Calculated properties

| Crystal | Space group | Case | Functional | Average volume per atom [A^3/atom] | experiment |
|---|---|---|---|---|---|
| NiTh4N4 | I4/mmm | - | r²SCAN | 16.7 | - |
| Cu5TeS4 | I-4 | - | r2SCAN+rVV10 | 18.3 | - |
| PtO7N2 | P-3 | - | r2SCAN+rVV10 | 11.8 | - |
| AgTaS3 | P31 | - | r²SCAN | 21.7 | AgTaS3 (Cmc21): volume = 18.39 Å³/atom (diffraction) |
| Nb3Ge5 | P31 | - | r²SCAN | 16.4 | - |
| SrMgFe2 | Cmcm | - | r²SCAN | 24.4 | - |
| Sn3AlBa | C2/m | - | r²SCAN | 31.2 | - |
| PdFe | P2_1/m | - | r²SCAN | 13.8 | - |
| ScFe2SbS5 | C2/m | - | r2SCAN+rVV10 | 20.9 | - |
| Ir9Os3ReHf3 | Fm-3m | - | r²SCAN | 15.1 | - |
| TiGe2N4 | I-42d | - | r²SCAN | 11.8 | - |
| BeO | Fdd2 | - | r²SCAN | 7.8 | BeO (P63mc): volume = 6.90 Å³/atom (diffraction) |
| VSbO4Se | P2_1 | - | r2SCAN+U+rVV10 | 13.8 | - |
| TaAuSbS5 | P-1 | - | r2SCAN+rVV10 | 22.5 | - |
| SnSc2Te5 | Cm | nonmagnetic calculation | r2SCAN+rVV10 | 30.8 | - |
| GaMg2LaO5 | P-1 | - | r²SCAN | 12.1 | - |